Compound, Space group, Case, measured, Functional, Remark, Result
YZr2N3 (010) surface, Immm, -, -, DFT (r2SCAN), -, r2SCAN molecular adsorption energy of H2 -0.10 eV
Co7Ge, Pmm2, -, -, DFT (r2SCAN), -, net spin moment 1.50 μ_B/atom
Y7Al24MoO48, C2, -, -, DFT (r2SCAN), the magnetic order is undecided, max. atomic moment 1.74 μ_B; magnetisation μ0M 0.04 T; energy change from FM to the most stable non-FM ordering 0.0 meV per magnetic atom
MgZn7In8P8S8 (001) surface, P1, -, -, DFT (r2SCAN), -, surface energy γ 0.76 J/m2
B2 IrAl (110) surface, Pm-3m, -, -, r²SCAN+rVV10, -, E_vac − EF 5.16 eV
YAl3O6, C2/c, -, -, DFT (r2SCAN), -, ΔHf -3.45 eV/atom
Y3Fe5O12, Ia-3d, face: (1 1 0), -, DFT (r2SCAN), -, OH adsorption free energy 0.91 eV
Y2Ge5, Pmmn, dilute Zn solute, -, DFT (r2SCAN), -, Zn solution enthalpy 0.46 eV; enthalpy of solution of Zn at saturation 0.72 eV; V(cell with one Zn solute) − V(pristine cell) 1.1 Å³
Sr7MgTi12O32, Cm, -, -, HSEsol, -, theoretical Eg^SOC 4.29 eV; density 4.34 g/cm3; energy relative to competing phases 60 meV/atom
Nb3SeS3, P2_1/m, -, -, r²SCAN+rVV10, -, modulus of rigidity 53 GPa; Young's modulus 135 GPa
Ag3SeF2, Immm, -, -, r²SCAN+rVV10, -, ΔHf -0.85 eV/atom
NaYZnWO6, P2_1, neutral vacancy on the O sublattice (V_{O}), -, DFT (r2SCAN), -, change in total cell magnetization due to one vacancy 0.00 μ_B
Li2In2GeSe6, Cc, -, "density 4.642 g/cm³ (monoclinic, X-ray density)", r²SCAN+rVV10, -, density 4.62 g/cm3; energy relative to competing phases 4 meV/atom; E_coh 3.43 eV/atom
InGaN2, Pmc2_1, -, -, hybrid DFT (HSE06), -, volume 13.3 Å^3/atom
CuHg2AlTe4, I-4, -, -, hybrid DFT (HSE06), -, theoretical band gap 0.96 eV
As2Te2S, R-3m, -, -, "the study of doping limits (r²SCAN+rVV10, against HSE06's band edges)", -, "n-type doping limit below the conduction band minimum 0.45 eV; E_pin(p-type) − E_VBM 0.18 eV; lower of the two doping limits, each measured into the gap from its band edge 0.18 eV"
orthorhombic GeS, Pnma, (100) surface, "GeS (Pnma): electron affinity 4.11 eV (photoemission ionisation energy minus band gap); GeS (orthorhombic (GeS-type, Pnma)): ionisation energy 5.7 eV (photoemission)", "DD-RSH-CAM, as a correction to r²SCAN+rVV10", -, IP (DD-RSH-CAM) 5.08 eV; depth of the DD-RSH-CAM conduction band minimum below the vacuum level 3.43 eV
Na3LiWO5, P-1, -, -, DFT (r2SCAN), -, bulk modulus 68 GPa
Ge2Te3, P-3, -, -, r²SCANh, -, theoretical band gap 2.06 eV
CuHg8As8P7, Cm, -, -, r²SCAN+rVV10, -, net spin moment 0.00 μ_B/atom
MgTi, P4/nmm, -, -, DFT (r2SCAN), the magnetic order is undecided, max. atomic moment 0.36 μ_B; magnetisation μ0M 0.08 T; spin polarization ratio at the Fermi energy (absolute value) 22 %; energy change from FM to the most stable non-FM ordering 0.0 meV per magnetic atom
Ca2Fe2O7, Fd-3m, -, -, r²SCAN+U, -, volume 11.1 Å^3/atom
SrCaYBiO6, P-1, -, -, G0W0 with spin-orbit coupling, -, theoretical band gap 4.42 eV
CaBiVO5, Pbca, -, -, r²SCAN+U, -, density 5.31 g/cm3; energy relative to competing phases -37 meV/atom
Al2CS, I-42d, -, -, r²SCAN+rVV10, -, surface energy γ of the (001) face with its energetically favored termination 1.403 J/m2
K2BeSnTe4, I-42m, -, -, hybrid DFT (HSE06), -, theoretical band gap 1.40 eV
B2 NiAl (110) surface, Pm-3m, -, -, DFT (r2SCAN), "on (110), next to Ni", H2 dissociation TS energy (r2SCAN) 0.21 eV
Rh7Zn, Fm-3m, -, -, DFT (r2SCAN), -, net spin moment 0.00 μ_B/atom
Ca2YSbO6 (111) surface, P2_1/c, -, -, DFT (r2SCAN), -, surface energy γ 1.37 J/m2
TiCu3Ag, Pnma, no spin, -, r²SCAN+rVV10, -, volume 13.3 Å^3/atom
Ba24NiHf5O36, P-3, -, -, DFT (r2SCAN), -, bulk modulus 83 GPa
L21 Co2TiSn, -, -, -, DFT (r2SCAN), -, E_form of the lowest-energy stoichiometric antisite pair 2.23 eV